Calculated properties

| compound | space group | system | experiment | theory | remark | result |
|---|---|---|---|---|---|---|
| rock-salt LaP | Fm-3m | - | volume 27.18 Å³/atom (diffraction) | PET-OMAD-S (machine-learned potential) | - | volume 26.9 A^3/atom |
| GaBNAs | R3m | - | - | PET-MAD-S 1.6 (machine-learned potential) | - | elastic stiffness c44 71.32 GPa |
| SnGeTiSiO8 | #44 | - | - | SevenNet-l3i5 (machine-learned potential) | - | volume 10.2 A^3/atom |
| ordered Ge0.5Si0.5O2 | #4 | under 12 GPa pressure | - | MACE-MPA-0 (machine-learned potential) | - | volume 11.5 A^3/atom |
| Ta3Si3CGe5 | #156 | - | - | PET-OMat-S (machine-learned potential) | - | volume 20.3 A^3/atom |
| TiRu3O8 | P2/m | - | - | DFT (PBEsol) | without LO-TO splitting | ω_max(Γ) 743 cm^-1 |
| CO2 | #5 | -1.5% isotropic strain within the (001) plane | - | DFT (PBEsol) | doubtful | directionally averaged hole effective mass (harmonic mean) 3.323 m_0 |
| Hf2VSnSe8 | #164 | - | - | vdW-DF-cx | - | average DOS within approximately ±0.4 eV of the Fermi level 0.309 states/eV per atom; DOS spin polarization near EF 60.36 %; largest on-site spin moment 1.370 μ_B |